Calculated properties

## As2Be2Sr in I4/mmm, No. 139
PET-MAD-S 1.6 (machine-learned potential) results
elastic constant C44: 22.74 GPa
Poisson's ratio (Hill average): 0.257
longitudinal speed of sound in a polycrystal: 4.972 km/s
transverse speed of sound in a polycrystal: 2.845 km/s
elastic Debye temperature: 355.4 K

## ordered GaP0.2As0.2Sb0.6 in R3m, No. 160, biaxially strained by -0.8% in the (10-10) plane
DFT-HSE06 results
energy relative to the unstrained cell: 1.485 meV/atom
mean in-plane stress, positive in tension: -1.146 GPa

## BaCoNiSb2 in I-4m2, No. 119
DFT-r2SCAN results
lowest optical phonon at the zone centre (negative if imaginary): 51.87 cm⁻¹

## ordered Ta0.75Nb0.25W in P4/mmm, No. 123
PET-OMAD-S (machine-learned potential) results
elastic constant C44: 60.19 GPa
Poisson's ratio (Hill average): 0.379
longitudinal speed of sound in a polycrystal: 4.232 km/s
transverse speed of sound in a polycrystal: 1.865 km/s
elastic Debye temperature: 246.1 K

## FeGa in P6/mmm, No. 191
DFT-PBEsol results
lowest optical phonon at the zone centre (negative if imaginary): 107.9 cm⁻¹

## FrCsTiCl6 in F-43m
PET-MAD-S 1.6 (machine-learned potential) results
remark: without LO-TO splitting
top optical phonon: 321 cm⁻¹

## ordered ZnSe0.5Te0.5 in Pmn2_1, No. 31
DFT-PBEsol results
remark: without LO-TO splitting
top optical phonon: 216 cm⁻¹

## InLaS2 in Amm2, No. 38
PET-OMAD-S (machine-learned potential) results
energy of formation: -1.4 eV per atom

## IrRu3 in P6_3/mmc, No. 194
DFT-r2SCAN results
bulk modulus: 353 GPa

## Cd5HgSe6 in P3m1, No. 156
SOGGA11-X results
calculated smallest direct gap: 2.720 eV

## Pb2Si in P3m1
DFT-PBEsol results
energy of formation: 0.4 eV per atom

## ordered Ga0.5Al0.5N in P4/mmm, No. 123, under an applied pressure of 3 GPa
DFT-PBEsol results
lowest optical phonon at the zone centre (negative if imaginary): 228.2 cm⁻¹

## I2Rb in I4/mmm, No. 139
GW (G0W0@r2SCAN) results
calculated band gap: 3.9 eV

## ordered AuSeBr0.25Cl0.75 in P1, No. 1
rVV10 results
remark: doubtful
hole mass (harmonic mean over directions): 1.543 m_e

## ordered Hf0.5Ti0.5O2 in I4_1/amd, No. 141
DFT-PBEsol results
bulk modulus: 210 GPa
experiment: Hf0.5Ti0.5O2 (columbite-type (alpha-PbO2), disordered cations, Pbcn): bulk modulus = 147 GPa (ceramic, 300 K, high-pressure x-ray diffraction)

## AsCdSeTl in R3m, No. 160
PET-OMat-S+D3(BJ) (machine-learned potential) results
remark: without LO-TO splitting
top optical phonon: 189 cm⁻¹

## PdTiZr in P4/mmm, No. 123
DFT-HSE06 results
lowest optical phonon at the zone centre (negative if imaginary): 80.45 cm⁻¹

## Cd2Ga6Hf3Zn in C2/m, No. 12
DFT-PBEsol results
energy of formation: -0.3 eV per atom

## AgTe2Y in P-42_1m, No. 113
DFT-r2SCAN results
energy of formation: -1.1 eV per atom

## MgK2ZnH2F4 in I4/mmm
DFT-r2SCAN results
mean electron mass: 0.69 electron masses

## CaPbSr2Te4 in P2/m, No. 10, +1.5% strain along the [001] axis, no transverse cell relaxation
DFT-r2SCAN results
lowest optical phonon at the zone centre (negative if imaginary): 40.98 cm⁻¹
mean electronic relative permittivity: 6.972
long-wavelength refractive index (mean over directions): 2.640

## ordered GaInTe0.5S1.5Se in P1, No. 1
MACE-MPA-0 (machine-learned potential) results
bulk modulus: 24 GPa

## ordered Cs0.5Rb0.5HS in Pm, No. 6, biaxially strained by +1.5% in the (100) plane
DFT-PBEsol results
lowest optical phonon at the zone centre (negative if imaginary): 24.65 cm⁻¹

## In4NP3 in Cm, No. 8
SevenNet-0 (machine-learned potential) results
energy of formation: 0.0 eV per atom

## Ga2Mg in P-62m, No. 189
DFT-PBEsol results
density of states within about 0.2 eV of the Fermi level: 0.392 states/eV per atom
Drude plasma energy (mean over directions): 9.161 eV
Drude plasma energy (in the basal plane): 8.970 eV
Drude plasma energy (along c): 9.530 eV
resistivity times mean free path, ρλ (mean over directions): 7.508 10⁻¹⁶ Ω m²
resistivity times mean free path, ρλ (in the basal plane): 7.968 10⁻¹⁶ Ω m²

## Ca2LaTaO6 in C2/m
DFT-PBEsol results
lowest optical phonon at the zone centre (negative if imaginary): -38.69 cm⁻¹
mean electronic relative permittivity: 4.510
long-wavelength refractive index (mean over directions): 2.124

## BaCaSr4In2O2 in I4/mmm, +3.38% shear strain between [001] and [100]
DFT-PBEsol results
density of states within about 0.2 eV of the Fermi level: 0.802 states/eV per atom
energy relative to the unstrained cell: 3.321 meV/atom
shear stress: 1.153 GPa

## ordered In0.25Ga0.25Al0.5N in C2/m, No. 12, under an applied pressure of 12 GPa
MACE-MPA-0 (machine-learned potential) results
lowest optical phonon at the zone centre (negative if imaginary): 126.6 cm⁻¹

## TiWGe in P4/nmm
mBEEF results
volume: 15 Å³ per atom

## TaNb2Mo5 in I4/mmm
PBEsol+DMFT results
calculated band gap: 0.0 eV

## SbTe2Tl in R3m, No. 160
DFT-r2SCAN results
energy of formation: -0.2 eV per atom

## AuNb3 in Pm-3n, No. 223, biaxially strained by +1.5% in the (111) plane
r2SCAN+SOC results
density of states within about 0.2 eV of the Fermi level: 1.383 states/eV per atom
energy relative to the unstrained cell: 4.876 meV/atom
mean in-plane stress, positive in tension: 3.041 GPa